Computed values

Calculations on Pt2Ni2GeSi3 (Pm) (+0.8% biaxial strain in the (001) plane) with PET-OMat-S (machine-learned potential) yield an average volume per atom of 14 Å3/atom.

Calculations on monoclinic indium(II) selenide with r²SCAN+D3(BJ) yield a harmonic average of the effective mass of holes over crystal directions of 0.316 m_0. In the lab, InSe (3-layer polytype, R3m) shows a hole mass of 0.73 m_e (in the basal plane, photoluminescence of acceptor levels).

Calculations on HgTe (P3221) with PET-OMAD-S (machine-learned potential) (remark: without LO-TO splitting) yield a maximum zone-center phonon frequency (no LO-TO splitting) of 169 cm⁻¹. Experimentally, HgTe (zinc blende, F-43m) has a highest zone-centre phonon of 116 cm⁻¹ (film, 1.5 K, resonant Raman scattering).

With DFT-PBE, we obtain for Ta2Se5 (Cmmm) an average volume per atom of 29 Å3/atom.

Calculations on LiSr$_{2}$LaTi$_{4}$O$_{12}$ (I4/mmm, #139) with DFT (LDA) yield a theoretical direct gap E$_{g}$,dir of 1.875 eV.

With DFT-PBE, we obtain for TaWN$_{2}$ (tantalum tungsten nitride) (P3m1, #156) an average volume per atom of 11 Å3/atom.

Calculations on Ni$_{4}$SiGe$_{3}$ (Pm, #6) (+2% biaxial strain in the (001) plane) with MACE-MPA-0 (machine-learned potential) yield an average volume per atom of 13 Å3/atom.

Calculations on Ba$_{2}$RuVO$_{6}$ (barium ruthenium vanadium oxide) (P4/mmm, #123) (+2% uniaxial strain along [110], other dimensions held) with DFT-PBE yield an avg. NN distance r$_{NN}$ of 2.149 Å, a shortest V–neighbor distance in the first coordination shell of 1.874 Å and a maximum first-shell V–neighbour separation r$_{max}$ of 2.040 Å.